First-principles data

ordered Hf₀.₂₅Ti₀.₇₅O₂ (Cm)
functional: PBEsol
lattice constant a: 12.49 Å
lattice constant b: 3.833 Å
lattice constant c: 8.722 Å
β of the conventional cell: 134.3 °

AlIn₂N₆Sc₃ (P2/m)
functional: r2SCAN
remark: doubtful
mean electron effective mass: 0.34 electron masses

Hg₃Se₂Te₂Zn (P1), neutral Hg vacancy (next to 1 Se and 3 Te), 32-atom cell, from the pure elements
functional: AM05
remark: doubtful: it includes the strain energy of another functional's geometry
formation energy: 1.71 eV

In₂Pt, (111) thin film, about 15 Å thick
functional: PBEsol
lattice constant a: 4.508 Å
mean distance to the nearest neighbour: 2.749 Å
height between the outermost atoms: 12.79 Å

CN₃Ti₄ (R-3m), neutral C on the N site (site 2 of 2), 32-atom cell, from the pure elements
functional: optB88-vdW
remark: doubtful: it includes the strain energy of another functional's geometry
formation energy: 1.86 eV

ordered In₀.₅Ga₀.₅Se, two-dimensional crystal
functional: PBEsol
mean in-plane Young's modulus of the sheet: 58.70 N/m
energy of mixing from InSe and GaSe as such sheets: 11.75 meV/atom

Li₃NaNb₄O₁₂ (R3)
functional: PBE
remark: doubtful
hole mass (harmonic mean over directions): 2.657 m_e

ordered Mg₀.₂Zn₀.₈S(11-20) (R3m), 7.8 Å film
functional: PBE
surface energy: 0.41 J/m²

α-mercuric iodide (P4₂/nmc), two-dimensional crystal, 1 layer
functional: r²SCAN+D3(BJ)
remark: doubtful
hole mass (harmonic mean over directions): 0.814 m_e

B₂NP (R3m)
functional: PET-OMAD-S (machine-learned potential)
formation energy: -0.38 eV per atom

marcasite-type ruthenium ditelluride
functional: rev-vdW-DF2
remark: doubtful: it includes the strain energy of another functional's geometry
formation energy: -0.29 eV per atom
measured: RuTe2 (Pa-3): formation enthalpy = -121.1 kJ/mol (powder, 298.15 K, Knudsen effusion mass spectrometry at 860-1030 K)

spinel CdCr2Se4 (Fd-3m), neutral Cd vacancy, 28-atom cell
functional: PBEsol
net spin moment of the cell: 22 μB
largest spin moment on one atom: 2.774 μB